DFT results

hexagonal Al5GaSrBa4 (space group P-6m2, no. 187) by DFT-r2SCAN -> length of lattice vector a 6.020 Å, lattice constant c 11.01 Å
rhombohedral ErOF by DFT-PBEsol -> length of lattice vector a 3.761 Å, lattice constant c 18.77 Å, mass per unit volume 8.765 g/cm^3, mean distance to the closest neighbouring atom 2.294 Å, average distance d_avg from Er to the 8 nearest atoms 2.325 Å [experimental value: a = 3.782, c = 18.81 Å (rhombohedral, hexagonal axes); ErOF (phase not stated): density = 8.65 g/cm³]
Ca2PdAu3In2 (space group P3m1), Na substituting for Ca (14-fold site), 1 in 8 by DFT-r2SCAN -> length of lattice vector a 4.694 Å, lattice constant c 9.085 Å, mean distance between the dopant and its 14 nearest neighbours 3.235 Å, volume change per atom -0.504 %
monoclinic ZrSe3 (space group P21/m, no. 11), Cr incorporated on the Se sublattice (site 1 of 3), sublattice concentration 1/24 by r2SCAN+rVV10 -> length of lattice vector a 5.298 Å, cell parameter along the b axis 3.756 Å, lattice constant c 9.494 Å, mean dopant–nearest-neighbour distance 2.547 Å, volume change per atom -2.072 %
Pt4S2Se3Te3, Sb incorporated on the Te sublattice (site 1 of 3) in a sheet, sublattice concentration 1/6 by r2SCAN+D3(BJ) -> length of lattice vector a 3.755 Å, cell parameter along the b axis 6.525 Å, thickness d from the bottommost to the topmost atom 8.156 Å, mean distance between the dopant and its 3 nearest neighbours 2.651 Å, areal strain based on area per atom -0.236 %
monoclinic Al7Mg2Ba3 (space group C2/m, no. 12) by DFT-r2SCAN -> length of lattice vector a 10.40 Å, cell parameter along the b axis 6.003 Å, lattice constant c 10.14 Å
tetragonal SnPb7S8 (space group I4/mmm, no. 139), In incorporated on the Pb sublattice (site 1 of 2), sublattice concentration 1/14 by DFT-r2SCAN -> length of lattice vector a 8.399 Å, lattice constant c 11.90 Å, mean distance between the dopant and its 6 nearest neighbours 2.906 Å, volume change per atom -0.754 %
Nb6FePd (space group Pm-3) by DFT-r2SCAN -> length of lattice vector a 5.114 Å, mass per unit volume 8.935 g/cm^3, mean distance to the closest neighbouring atom 2.599 Å, average distance d_avg from Pd to the 12 nearest atoms 2.869 Å
monoclinic ZnCu2SiSSe3 (space group Cm, no. 8) by DFT-r2SCAN -> length of lattice vector a 7.670 Å, cell parameter along the b axis 7.733 Å, lattice constant c 6.655 Å
tetragonal AuZr2Ge2 (space group P4/mbm, no. 127), Sc incorporated on the Zr sublattice, sublattice concentration 1/12 by DFT-r2SCAN -> length of lattice vector a 6.857 Å, lattice constant c 3.915 Å, mean distance between the dopant and its 6 nearest neighbours 2.833 Å, volume change per atom -0.022 %
Nb6SnS8 (space group P-3), P substituting for S (6-fold site), 1 in 16 by DFT-PBEsol -> length of lattice vector a 9.453 Å, lattice constant c 3.372 Å, mean distance between the dopant and its 6 nearest neighbours 2.517 Å, volume change per atom 0.129 %
rhombohedral AuNa2Rb3Sb2 (space group R-3m, no. 166), Si incorporated on the Sb sublattice, sublattice concentration 1/8 by DFT-r2SCAN -> length of lattice vector a 5.798 Å, lattice constant c 28.11 Å, mean dopant–nearest-neighbour distance 2.387 Å, volume change per atom -0.806 %
Cu11Al (space group P-62m), Au substituting for Cu (site 4 of 4), 1 in 33 by DFT-r2SCAN -> length of lattice vector a 4.425 Å, lattice constant c 8.376 Å, mean distance between the dopant and its 12 nearest neighbours 2.608 Å, volume change per atom 1.633 %
orthorhombic AlIrRuMo5 (space group Pmm2, no. 25) by DFT-r2SCAN -> length of lattice vector a 4.908 Å, cell parameter along the b axis 4.932 Å, lattice constant c 4.958 Å
monoclinic ordered CdSe0.75Te0.25 (space group Pm, no. 6), As incorporated on the Se sublattice (site 3 of 3), sublattice concentration 1/12 by DFT-r2SCAN -> length of lattice vector a 7.243 Å, cell parameter along the b axis 4.359 Å, lattice constant c 7.677 Å, mean distance between the dopant and its 4 nearest neighbours 2.586 Å, volume change per atom -0.263 %
Ga4Al2PAs5 (space group R3), Te substituting for As (site 2 of 3), 1 in 20 by DFT-r2SCAN -> length of lattice vector a 6.922 Å, lattice constant c 19.70 Å, mean distance between the dopant and its 4 nearest neighbours 2.692 Å, volume change per atom 1.529 %
hexagonal CdCsBr3 by DFT-r2SCAN -> length of lattice vector a 7.761 Å, lattice constant c 6.763 Å [experimental value: a = 7.681, c = 6.726 Å]
Hf2Pt2Se5Te3 (space group Pm), Sb substituting for Se (site 3 of 5), 1 in 10 by r2SCAN+D3(BJ) -> length of lattice vector a 6.304 Å, cell parameter along the b axis 3.789 Å, lattice constant c 12.53 Å, mean distance between the dopant and its 3 nearest neighbours 2.846 Å, volume change per atom -0.645 %
monoclinic Cd2Si2P3As (space group C2, no. 5) by DFT-HSE06 -> length of lattice vector a 12.01 Å, cell parameter along the b axis 5.729 Å, lattice constant c 5.769 Å, lattice angle β of the conventional cell 118.1 °
tetragonal GaZn2CaSi (space group I-4m2, no. 119), Pb incorporated on the Ga sublattice, sublattice concentration 1/5 by DFT-r2SCAN -> length of lattice vector a 4.120 Å, lattice constant c 11.12 Å, mean distance between the dopant and its 8 nearest neighbours 2.878 Å, volume change per atom 3.743 %
In5Al2Sb7 (space group Cm), Ga substituting for In (site 1 of 5), 1 in 15 by DFT-r2SCAN -> length of lattice vector a 7.866 Å, cell parameter along the b axis 4.542 Å, lattice constant c 26.11 Å, mean distance between the dopant and its 4 nearest neighbours 2.669 Å, volume change per atom -0.911 %
rhombohedral Al7P3AsSb3 (space group R3m, no. 160) by DFT-r2SCAN -> length of lattice vector a 4.100 Å, lattice constant c 70.66 Å
WMo3N2 (space group P-4m2) by DFT-r2SCAN -> length of lattice vector a 4.226 Å, lattice constant c 8.086 Å
triclinic OsW3S4 (space group P-1, no. 2) by DFT-r2SCAN -> length of lattice vector a 6.357 Å, cell parameter along the b axis 6.410 Å, lattice constant c 6.498 Å, mass per unit volume 11.21 g/cm^3, mean distance to the closest neighbouring atom 2.363 Å, average distance d_avg from W to the 5 nearest atoms 2.485 Å